Calculated properties

Formula & Symmetry & System & Functional & Remark & Result & lab value \\
\hline
tetradymite (Bi2Te2S) & R-3m, rhombohedral & - & HSE06+D3(BJ) & - & calculated largest energy gap near the Fermi level 0.549 eV; calculated energy separation between the highest filled and lowest empty states 0.549 eV & band gap = 0.22 eV (polycrystal, from the Seebeck coefficient against temperature) \\
orthorhombic BeSiN2 & Pna21 & Ag substituting for Be, 1 in 8 & HSE & - & calculated largest energy gap near the Fermi level 4.396 eV; calculated energy separation between the highest filled and lowest empty states 1.261 eV; total magnetization of the cell 1 μB; highest spin magnetic moment among all atomic sites 0.325 μB & - \\
trigonal CrLaP2O8 & P-3, trigonal & - & GGA-PBEsol & - & calculated largest energy gap near the Fermi level 2.256 eV; calculated energy separation between the highest filled and lowest empty states 2.256 eV & - \\
MgPb6S7 & P-1 & P substituting for S (site 4 of 4), 1 in 14 & HSE & - & calculated largest energy gap near the Fermi level 0.957 eV; calculated energy separation between the highest filled and lowest empty states 0.000 eV & - \\
Li2SrSiO4 & I-42m & neutral O interstitial, 32-atom cell & PBEsol+D3 & - & calculated largest energy gap near the Fermi level 4.441 eV; calculated energy separation between the highest filled and lowest empty states 4.441 eV & - \\
trigonal TiSi3O8 & P3, trigonal & - & r²SCAN & - & calculated largest energy gap near the Fermi level 4.785 eV; calculated energy separation between the highest filled and lowest empty states 4.785 eV & - \\
Ca3SiO & Imma & Te substituting for Si, 1 in 6 & r2SCAN+D3(BJ) & - & calculated largest energy gap near the Fermi level 0.350 eV; calculated energy separation between the highest filled and lowest empty states 0.000 eV & undoped Ca3SiO (Imma): band gap = 0.87 eV (powder, diffuse reflectance) \\
monoclinic GeSi5 & C2, monoclinic & neutral germanium antisite on the silicon site (site 1 of 6), calculated in a cell of 48 atoms & vdW-DF-cx & - & calculated largest energy gap near the Fermi level 0.419 eV; calculated energy separation between the highest filled and lowest empty states 0.419 eV & - \\
orthorhombic AlIn7P4As4 & Cmm2, orthorhombic & - & M08-HX & - & calculated largest energy gap near the Fermi level 3.289 eV; calculated energy separation between the highest filled and lowest empty states 3.289 eV & - \\
rhombohedral MgTe (magnesium telluride) & R3m, rhombohedral & selenium replacing tellurium (site 1 of 3), on 1 of 21 sublattice sites & r2SCANh & - & calculated largest energy gap near the Fermi level 3.606 eV; calculated energy separation between the highest filled and lowest empty states 3.606 eV & undoped MgTe (phase not stated): band gap = 3.49 eV \\
trigonal Cd8S3Se5 & P3m1, trigonal & - & DD-PBE0 & - & calculated largest energy gap near the Fermi level 1.752 eV; calculated energy separation between the highest filled and lowest empty states 1.752 eV & - \\
double perovskite NbAlCa2O6 & - & - & r²SCAN & - & calculated largest energy gap near the Fermi level 4.029 eV; calculated energy separation between the highest filled and lowest empty states 4.029 eV & - \\
orthorhombic SrGeOSe2 & P212121, orthorhombic & calcium replacing strontium, on 1 of 8 sublattice sites & DD-r2SCANH & - & calculated largest energy gap near the Fermi level 4.309 eV; calculated energy separation between the highest filled and lowest empty states 4.309 eV & undoped SrGeOSe2 (P212121): band gap = 3.16 eV (UV-vis diffuse reflectance) \\
AuPS2 & - & neutral phosphorus vacancy defect in a sheet, calculated in a cell of 32 atoms & r²SCAN & - & calculated largest energy gap near the Fermi level 1.152 eV; calculated energy separation between the highest filled and lowest empty states 0.284 eV & - \\
VS2N3Cl2 & P-1 & - & DSH & - & calculated largest energy gap near the Fermi level 2.490 eV; calculated energy separation between the highest filled and lowest empty states 2.490 eV & - \\
HgZn2Te3 & C2 & - & HSE & - & calculated largest energy gap near the Fermi level 1.157 eV; calculated energy separation between the highest filled and lowest empty states 1.157 eV & - \\
chalcopyrite silver aluminum telluride & - & iron replacing aluminum, 25% Fe substitution & HSE & - & calculated largest energy gap near the Fermi level 0.926 eV; calculated energy separation between the highest filled and lowest empty states 0.926 eV; total magnetization of the cell 5 μB; highest spin magnetic moment among all atomic sites 3.853 μB & undoped AgAlTe2 (chalcopyrite, I-42d): band gap = 2.27 eV (300 K) \\
trigonal Zr2Hf2S5Se3 & P3m1, trigonal & - & revM06 & - & calculated largest energy gap near the Fermi level 2.923 eV; calculated energy separation between the highest filled and lowest empty states 2.923 eV & - \\
monoclinic barium carbonate & - & boron replacing carbon, on 1 of 8 sublattice sites & DSH & doubtful & calculated largest energy gap near the Fermi level 5.345 eV & - \\
PbTiO3 & P21/m & neutral O vacancy (2-fold site), 30-atom cell & r²SCAN & - & calculated largest energy gap near the Fermi level 1.671 eV; calculated energy separation between the highest filled and lowest empty states 1.384 eV & - \\
monoclinic Ga2BP3 & Cm, monoclinic & indium replacing boron, on 1 of 6 sublattice sites & HSE & - & calculated largest energy gap near the Fermi level 1.735 eV; calculated energy separation between the highest filled and lowest empty states 1.735 eV & - \\
monoclinic Li2Ti6O13 (lithium hexatitanate) & C2/m, monoclinic & tantalum replacing titanium (site 2 of 3), on 1 of 12 sublattice sites & r2SCAN+D3(BJ)-ATM & - & calculated largest energy gap near the Fermi level 3.403 eV; calculated energy separation between the highest filled and lowest empty states 0.000 eV & undoped Li2Ti6O13 (C2/m): band gap = 3.52 eV (powder) \\
PtN2 & Pa-3 & Ni substituting for Pt, 1 in 16 & r2SCAN+rVV10 & - & calculated largest energy gap near the Fermi level 0.645 eV; calculated energy separation between the highest filled and lowest empty states 0.645 eV & - \\
hexagonal ZnTe (zinc telluride) & P6422, hexagonal & - & evGW0@r2SCAN & - & calculated largest energy gap near the Fermi level 1.380 eV; calculated energy separation between the highest filled and lowest empty states 1.380 eV & ZnTe (F-43m): band gap = 2.39 eV (2 K) \\
spinel nickel germanate & - & lithium replacing nickel, on 1 of 8 sublattice sites & DD-RSH-CAM & - & calculated largest energy gap near the Fermi level 3.419 eV; calculated energy separation between the highest filled and lowest empty states 0.000 eV; total magnetization of the cell 13 μB; highest spin magnetic moment among all atomic sites 1.830 μB & - \\
tetragonal Cd2OS & I-42d, tetragonal & - & HSE & - & calculated largest energy gap near the Fermi level 1.335 eV; calculated energy separation between the highest filled and lowest empty states 1.335 eV & - \\
rhombohedral ZrSnO3 & R-3, rhombohedral & neutral zirconium self-interstitial, calculated in a cell of 40 atoms & TASK & - & calculated largest energy gap near the Fermi level 1.116 eV; calculated energy separation between the highest filled and lowest empty states 1.116 eV & - \\
foordite tin niobate & - & zirconium replacing niobium, 25% Zr substitution & HSE & - & calculated largest energy gap near the Fermi level 1.192 eV; calculated energy separation between the highest filled and lowest empty states 0.877 eV; total magnetization of the cell 1 μB; highest spin magnetic moment among all atomic sites 0.163 μB & undoped SnNb2O6 (C2/c): optical gap = 2.33 eV (roughly, with about 2.45 eV in most powders from a flux, at an unstated temperature, by diffuse reflectance) \\
h-gallium telluride & - & scandium replacing tellurium, on 1 of 16 sublattice sites & HSE06+D3(BJ) & - & calculated largest energy gap near the Fermi level 0.561 eV; calculated energy separation between the highest filled and lowest empty states 0.000 eV & GaTe (P63/mmc): smallest direct gap = 1.45 eV (film, optical transmission) \\
orthorhombic ZnMg2S2Se & Cmc21, orthorhombic & bismuth replacing zinc, on 1 of 8 sublattice sites & HSE & - & calculated largest energy gap near the Fermi level 1.589 eV; calculated energy separation between the highest filled and lowest empty states 1.145 eV; total magnetization of the cell 1 μB; highest spin magnetic moment among all atomic sites 0.318 μB & - \\
chalcopyrite silver aluminum selenide & - & chromium replacing silver, on 1 of 10 sublattice sites & B1WC & doubtful & calculated largest energy gap near the Fermi level 0.917 eV & undoped AgAlSe2 (I-42d): band gap = 2.55 eV \\
monoclinic Ga5InP6 & Pm, monoclinic & neutral gallium antisite on the phosphorus site (site 1 of 6), calculated in a cell of 24 atoms & r2SCAN+D3(BJ)-ATM & - & calculated largest energy gap near the Fermi level 0.411 eV; calculated energy separation between the highest filled and lowest empty states 0.000 eV & - \\